Ag1 Cu3 Pt2 in P3m1 | r2SCAN | ρab (phonon-limited, 300 K) 3.268 μΩ·cm | phonon contribution to the c-axis resistivity at 300 K 4.675 μΩ·cm | e-ph coupling constant 0.163 | electron mean free path at 300 K 26.66 nm
Ge1 Ni1 Zr1 in P4/nmm | r2SCAN | ρab (phonon-limited, 300 K) 32.14 μΩ·cm | phonon contribution to the c-axis resistivity at 300 K 65.99 μΩ·cm | e-ph coupling constant 0.233 | electron mean free path at 300 K 6.435 nm
IrPdNi2Ge2 in P4mm | r2SCAN | ρab (phonon-limited, 300 K) 35.84 μΩ·cm | phonon contribution to the c-axis resistivity at 300 K 37.37 μΩ·cm | e-ph coupling constant 0.357 | electron mean free path at 300 K 4.954 nm
V3Mo3Al2C4 in P3m1 | r2SCAN | ρab (phonon-limited, 300 K) 51.01 μΩ·cm | phonon contribution to the c-axis resistivity at 300 K 423.7 μΩ·cm | e-ph coupling constant 0.799 | electron mean free path at 300 K 2.106 nm
Y5Mg in P-6m2 | PBEsol (remark: doubtful) | ρab (phonon-limited, 300 K) 156.6 μΩ·cm | phonon contribution to the c-axis resistivity at 300 K 334.7 μΩ·cm | e-ph coupling constant 1.119 | electron mean free path at 300 K 1.089 nm
Nb2MoCu in P4/mmm | PBEsol | ρab (phonon-limited, 300 K) 23.57 μΩ·cm | phonon contribution to the c-axis resistivity at 300 K 21.96 μΩ·cm | e-ph coupling constant 0.565 | electron mean free path at 300 K 4.432 nm
Ba1 Pt1 Sr1 in I4mm, with the lattice vectors of BaSrCu | PBEsol | ρab (phonon-limited, 300 K) 67.97 μΩ·cm | phonon contribution to the c-axis resistivity at 300 K 50.47 μΩ·cm | e-ph coupling constant 0.375 | electron mean free path at 300 K 7.538 nm
face-centered cubic gold, under biaxial strain of +1.5% in the (111) plane | r2SCAN (remark: doubtful: the k-mesh, or the interpolation on it, may be too coarse) | ρab (phonon-limited, 300 K) 3.103 μΩ·cm | phonon contribution to the c-axis resistivity at 300 K 2.800 μΩ·cm | e-ph coupling constant 0.220 | electron mean free path at 300 K 29.60 nm; vs experiment: unstrained Au (Fm-3m): electron–phonon coupling constant = 0.13 (femtosecond pump-probe reflectivity); unstrained Au (fcc, Fm-3m): resistivity = 2.22 μΩ cm (298 K), resistivity = 2.2 μΩ cm (300 K)
Al1 Y2 Zn1 in P4/mmm | r2SCAN | ρab (phonon-limited, 300 K) 32.51 μΩ·cm | phonon contribution to the c-axis resistivity at 300 K 35.95 μΩ·cm | e-ph coupling constant 0.320 | electron mean free path at 300 K 6.511 nm
C2 S1 Se1 Zr4 in P-6m2 | r2SCAN | ρab (phonon-limited, 300 K) 13.74 μΩ·cm | phonon contribution to the c-axis resistivity at 300 K 33.26 μΩ·cm | e-ph coupling constant 0.145 | electron mean free path at 300 K 20.43 nm
Mo5 W1 in P-3m1 | PBEsol | ρab (phonon-limited, 300 K) 5.672 μΩ·cm | phonon contribution to the c-axis resistivity at 300 K 5.561 μΩ·cm | e-ph coupling constant 0.399 | electron mean free path at 300 K 12.71 nm
Al1 Mg1 Y1 in P-62m | PBEsol | ρab (phonon-limited, 300 K) 78.00 μΩ·cm | phonon contribution to the c-axis resistivity at 300 K 103.0 μΩ·cm | e-ph coupling constant 0.559 | electron mean free path at 300 K 2.820 nm
BaRhSi3 in I4mm | r2SCAN | ρab (phonon-limited, 300 K) 28.16 μΩ·cm | phonon contribution to the c-axis resistivity at 300 K 28.12 μΩ·cm | e-ph coupling constant 0.432 | electron mean free path at 300 K 7.688 nm
Ti4AuSiN2 in P-6m2 | r2SCAN | ρab (phonon-limited, 300 K) 24.43 μΩ·cm | phonon contribution to the c-axis resistivity at 300 K 132.7 μΩ·cm | e-ph coupling constant 0.328 | electron mean free path at 300 K 5.853 nm
C1 O1 Zr2 in R-3m, +0.5% [0001] uniaxial strain | r2SCAN | ρab (phonon-limited, 300 K) 13.11 μΩ·cm | phonon contribution to the c-axis resistivity at 300 K 44.45 μΩ·cm | e-ph coupling constant 0.476 | electron mean free path at 300 K 7.499 nm
B5 C1 Zr6 in P4/mmm, with the lattice vectors of Zr6CN5 | PBEsol | ρab (phonon-limited, 300 K) 7.130 μΩ·cm | phonon contribution to the c-axis resistivity at 300 K 10.32 μΩ·cm | e-ph coupling constant 0.414 | electron mean free path at 300 K 10.31 nm
Al1 Mg1 Pt2 in P4/mmm | r2SCAN | ρab (phonon-limited, 300 K) 4.532 μΩ·cm | phonon contribution to the c-axis resistivity at 300 K 3.878 μΩ·cm | e-ph coupling constant 0.194 | electron mean free path at 300 K 39.06 nm
Ag1 V1 Zr1 in P4/nmm | r2SCAN | ρab (phonon-limited, 300 K) 40.08 μΩ·cm | phonon contribution to the c-axis resistivity at 300 K 74.14 μΩ·cm | e-ph coupling constant 0.745 | electron mean free path at 300 K 3.636 nm
delafossite PdCoO2 in R-3m | PBEsol | ρab (phonon-limited, 300 K) 2.956 μΩ·cm | phonon contribution to the c-axis resistivity at 300 K 445.8 μΩ·cm | e-ph coupling constant 0.053 | electron mean free path at 300 K 48.27 nm; vs experiment: resistivity = 2.6 μΩ cm (delafossite, in the basal plane, 300 K, transport), resistivity = 1070 μΩ cm (single crystal, along c, 300 K)
Zr3C2 in R-3c | r2SCAN | ρab (phonon-limited, 300 K) 55.14 μΩ·cm | phonon contribution to the c-axis resistivity at 300 K 77.32 μΩ·cm | e-ph coupling constant 0.474 | electron mean free path at 300 K 3.387 nm
Ti4CN3 in P-3m1 | r2SCAN | ρab (phonon-limited, 300 K) 41.12 μΩ·cm | phonon contribution to the c-axis resistivity at 300 K 16.92 μΩ·cm | e-ph coupling constant 0.551 | electron mean free path at 300 K 4.886 nm
Au1 In1 Ti1 in P6_3/mmc | r2SCAN (remark: doubtful: a missing or small moment may come from starting with too little spin, or none) | ρab (phonon-limited, 300 K) 96.76 μΩ·cm | phonon contribution to the c-axis resistivity at 300 K 25.23 μΩ·cm
Ag1 Si1 Sr1 in I-4m2 | r2SCAN | ρab (phonon-limited, 300 K) 154.4 μΩ·cm | phonon contribution to the c-axis resistivity at 300 K 126.5 μΩ·cm | e-ph coupling constant 1.037 | electron mean free path at 300 K 2.202 nm
Ta2TiV2N5 in P3m1 | r2SCAN | ρab (phonon-limited, 300 K) 29.26 μΩ·cm | phonon contribution to the c-axis resistivity at 300 K 324.7 μΩ·cm | e-ph coupling constant 0.416 | electron mean free path at 300 K 12.77 nm
Ni2 Zn3 Zr1 in P6/mmm | r2SCAN | ρab (phonon-limited, 300 K) 47.48 μΩ·cm | phonon contribution to the c-axis resistivity at 300 K 18.45 μΩ·cm | e-ph coupling constant 0.826 | electron mean free path at 300 K 4.521 nm
YZr2Rh in P4mm | PBEsol (remark: doubtful) | ρab (phonon-limited, 300 K) 92.86 μΩ·cm | phonon contribution to the c-axis resistivity at 300 K 140.3 μΩ·cm | e-ph coupling constant 1.857 | electron mean free path at 300 K 1.325 nm
TiRhSn in P63/mmc, on the lattice of TiRhGe | PBEsol | ρab (phonon-limited, 300 K) 30.68 μΩ·cm | phonon contribution to the c-axis resistivity at 300 K 9.593 μΩ·cm | e-ph coupling constant 0.465 | electron mean free path at 300 K 5.462 nm
C1 Hf2 N2 Ta1 in I4/mmm | PBEsol | ρab (phonon-limited, 300 K) 11.69 μΩ·cm | phonon contribution to the c-axis resistivity at 300 K 35.96 μΩ·cm | e-ph coupling constant 0.606 | electron mean free path at 300 K 5.986 nm
ordered YTe0.5Se0.5 in P4mm | PBEsol | ρab (phonon-limited, 300 K) 29.32 μΩ·cm | phonon contribution to the c-axis resistivity at 300 K 76.60 μΩ·cm | e-ph coupling constant 0.554 | electron mean free path at 300 K 4.919 nm
Mg3 Rh1 Si2 Y3 in P-62m | r2SCAN | ρab (phonon-limited, 300 K) 37.99 μΩ·cm | phonon contribution to the c-axis resistivity at 300 K 46.61 μΩ·cm | e-ph coupling constant 0.287 | electron mean free path at 300 K 6.911 nm
Cu3 Mg4 Rh1 in P4/mmm | r2SCAN | ρab (phonon-limited, 300 K) 7.698 μΩ·cm | phonon contribution to the c-axis resistivity at 300 K 9.008 μΩ·cm | e-ph coupling constant 0.298 | electron mean free path at 300 K 12.61 nm
As1 Ca2 Rh3 in R-3m | r2SCAN | ρab (phonon-limited, 300 K) 34.27 μΩ·cm | phonon contribution to the c-axis resistivity at 300 K 26.55 μΩ·cm | e-ph coupling constant 0.420 | electron mean free path at 300 K 5.981 nm